Formula, Space group, Case, Functional, Remark, Result, experiment
YTiRuO6, P312, -, r²SCAN, without LO-TO splitting, highest optical phonon frequency at Γ 705 1/cm, -
Bi2NiMnO6, P21/c, -, r2SCAN+U, -, volume 11.6 Å³/atom, -
rhombohedral Ru₃RhSb₉Te₃, R3, -, r²SCAN, -, shear modulus 64 GPa; Young modulus 158 GPa, -
rhombohedral PbBi₂Te₄, R3̄m, temperature: 300, "Boltzmann equation in PET-MAD, on a structure that the potential relaxed and DFT didn't", -, "MLIP-BTE ⟨κ_lat⟩ at 300 K 1.07 W/(m·K); largest principal value of the lattice thermal conductivity tensor at 300 K (machine learning interatomic potential, phonon BTE) 1.37 W/(m·K); phonon thermal conductivity κ_ph in the direction where it is lowest, from the Boltzmann equation with an ML potential at 300 K 0.46 W/(m·K); ratio of largest to smallest principal lattice thermal conductivity at 300 K from the phonon Boltzmann equation with a machine-learnt potential 3.00; average lattice thermal conductivity without isotope scattering at 300 K from the Boltzmann transport equation with a machine-learned interatomic potential 1.07 W/(m·K); average phonon linewidth as a percentage of frequency at 300 K from a BTE calculation with a machine learning potential (MLP) 3.30 %", -
orthorhombic YTcRu, Ima2, spin-orbit: if heavy, r²SCAN, -, "logarithmic average phonon frequency ω_log in r2SCAN, including any spin-orbit correction 11.8 meV; London magnetic penetration depth of the defect-free crystal (r2SCAN plus any SOC correction) 64 nm; clean-limit coherence length (r2SCAN, with any SOC correction) 32 nm; spread of the SC gap Δ(k) over the FS (r2SCAN, incl. any SOC correction) 64 %; λ⟨ω²⟩ (r2SCAN, with any SOC correction) 212 meV²", -
tetragonal SnP₂, P4̄2₁m, "temperature: 900, bands: hse06, carriers: holes, doping: 19", "strained cells' levels (r2SCAN, without spin-orbit coupling)", -, deformation potential constant for holes 0.8 eV, -
rhombohedral LaGa(BO₃)₂, R3̄, temperature: 300, "Boltzmann equation in PET-MAD, on a structure that the potential relaxed and DFT didn't", -, "MLIP-BTE ⟨κ_lat⟩ at 300 K 1.99 W/(m·K); largest principal value of the lattice thermal conductivity tensor at 300 K (machine learning interatomic potential, phonon BTE) 2.22 W/(m·K); phonon thermal conductivity κ_ph in the direction where it is lowest, from the Boltzmann equation with an ML potential at 300 K 1.54 W/(m·K); ratio of largest to smallest principal lattice thermal conductivity at 300 K from the phonon Boltzmann equation with a machine-learnt potential 1.44; average lattice thermal conductivity without isotope scattering at 300 K from the Boltzmann transport equation with a machine-learned interatomic potential 2.02 W/(m·K); average phonon linewidth as a percentage of frequency at 300 K from a BTE calculation with a machine learning potential (MLP) 5.73 %", -
CuMnO2, C2/m, -, r2SCAN+U, -, compression modulus 129 GPa, "bulk modulus = 116 GPa (monoclinic distorted delafossite, powder, synchrotron XRD in diamond anvil cell)"
trigonal Tl₂Mg₃Te₄, P3̄m1, -, r2SCAN+rVV10, -, net magnetic moment μ 0.00 μ_B/atom, -
tetragonal GdAu₃O₆, I4₁/a, (110) surface plane, r²SCAN, may be polar, surface energy σ 1.28 J/m2, -
rhombohedral HfSn₃S₆, R3m, -, r2SCAN+rVV10, -, ρ 5.11 g cm⁻³; decomposition energy (negative if stable) 107 meV/atom; cohesion energy 4.36 eV/atom; density of states at the Fermi level 0.25 per eV per atom, -
SrHg3Ti4O12, Im-3, -, HSE06, -, "calculated smallest direct band-gap energy E_g,dir 3.06 eV", -
hexagonal Na₅Cd₁₂In₁₂, P6̄m2, -, r²SCAN, -, ρ 6.02 g cm⁻³; decomposition energy (negative if stable) 98 meV/atom; cohesion energy 1.65 eV/atom; density of states at the Fermi level 0.36 per eV per atom, -
antifluorite K₂O, -, -, r²SCAN, -, Debye sound velocity 2.70 km s⁻¹; maximum speed of sound in any direction 5.27 km s⁻¹; minimum acoustic velocity v_min over all propagation directions 2.02 km s⁻¹; acoustic impedance Z (polycrystal) 11.3 MRayl; Cahill minimum thermal conductivity κ_min at 300 K 0.64 W/(m·K), -
K8Ba4Y4Se11SI3Br, P21/m, "gap: HSE06, wavelength: 193, period: 100, width: 30, height: 150", "Meep, on r2SCAN with the gap of HSE06", -, 193 nm transmittance as a wire-grid polarizer 28 %, -
PbFCl-type ZrOS, -, -, G0W0@r2SCAN (with r2SCAN's spin-orbit coupling added), -, "calculated min. direct gap (G0W0, incl. SOC) 1.80 eV; calculated G0W0+SOC direct–fundamental gap difference 0.00 eV", -
rhombohedral Li₂YScC₂, R3m, -, r²SCAN, -, ρ 3.42 g cm⁻³; cohesion energy 4.71 eV/atom, -
Ruddlesden-Popper Ba2SnO4, I4/mmm, "bands: hse06, direction: fastest, kelvin: 300, field: 100, length: 50, height: 2.16", "ensemble Monte Carlo (on r2SCAN's valleys corrected by HSE06, with an input set by hand)", with an input chosen by hand, average electron velocity over the first 50 nm at 100 kV/cm 0.61 10⁷ cm/s; Monte Carlo electron mobility along the field 82 cm2/V·s, -
Ba2InUS6, P21/c, -, r2SCANh, -, calculated band-gap energy 2.04 eV, -
Pd4Cu2AgH3, I4mm, -, r2SCAN+rVV10, -, shear modulus 46 GPa; Young modulus 126 GPa, -
monoclinic LaNi₃O₆, C2/m, -, r2SCAN+U, -, shear modulus 62 GPa; Young modulus 160 GPa, -
rhombohedral K₂Sc₂Se₃, R3̄m, -, r²SCAN, -, net magnetic moment μ 0.00 μ_B/atom, -
triclinic Na₄Cu₂TiSnO₈, P1̄, -, "a learned potential, harmonic, on a structure that the potential relaxed and DFT didn't", -, "lowest Γ-point optical phonon frequency from a machine-learned potential (negative if imaginary) 133 1/cm; highest zone-centre mode wavenumber from an ML force field neglecting LO/TO splitting 627 1/cm; MLIP-predicted frequency of the softest cell-doubling mode (negative for an unstable mode) 72 1/cm; largest imaginary phonon frequency from a machine-learning potential (given as negative, 0 if none) 0 1/cm; maximum phonon frequency (machine-learning potential) 670 1/cm; average phonon frequency from a machine-learning interatomic potential 327 1/cm", -
orthorhombic Ti₅Ge₂N₈, Cmmm, (210) surface plane, r²SCAN, -, surface energy σ 1.40 J/m2, -